First-principles data

Calculations on LuYSc₂O₆ [R32, no. 155] with DFT (PBE) yield a cell volume per atom of 13 Å³/atom.

Calculations on double perovskite LiLa₂RuO₆ with PET-OMat-S (machine-learned potential) (remark: not the ground state) yield a cell volume per atom of 13 Å³/atom. Measurements on it find a volume of 12.20 Å³/atom (diffraction).

Calculations on K₄ZnAsP [R3m, no. 160] (ε_[11-20] = -1.5%, uniaxial) with DFT (r2SCAN) yield a cell volume per atom of 35 Å³/atom.

Calculations on omega-tungsten diboride with r2SCAN+rVV10 yield a cell volume per atom of 9 Å³/atom. As measured, WB2 (P63/mmc) has a volume of 8.91 Å³/atom (diffraction).

With SevenNet-l3i5 (machine-learned potential), we obtain for La₄N₂Te₃ [Pnnm, no. 58] a cell volume per atom of 31 Å³/atom.

With DFT (PBE), we obtain for K₂Au₄CdS₄ [Ibam, no. 72] ((010)-plane biaxial strain: +1.5%) a cell volume per atom of 26 Å³/atom. In the lab, unstrained K2Au4CdS4 (Ibam) shows a volume of 24.60 Å³/atom (diffraction).

With DFT (PBEsol), we obtain for MnFe [P4/nmm] a cell volume per atom of 11 Å³/atom.

With DFT (r2SCAN), we obtain for α-boron a cell volume per atom of 7 Å³/atom. In experiments on B (R-3m), the volume is 7.32 Å³/atom (diffraction).

Calculations on AsNbO₄ [Cmmm, no. 65] with SevenNet-l3i5 (machine-learned potential) yield a cell volume per atom of 12 Å³/atom.

Calculations on TiW [Cmmm, no. 65] with PET-OMAD-S (machine-learned potential) yield a cell volume per atom of 16 Å³/atom.

Calculations on LaYRh₆Al₄ [P6/mmm, no. 191] with DFT (PBE) yield a cell volume per atom of 17 Å³/atom.

Calculations on YLaSi₂O₇ [C2, no. 5] with DFT (PBE) yield a cell volume per atom of 14 Å³/atom.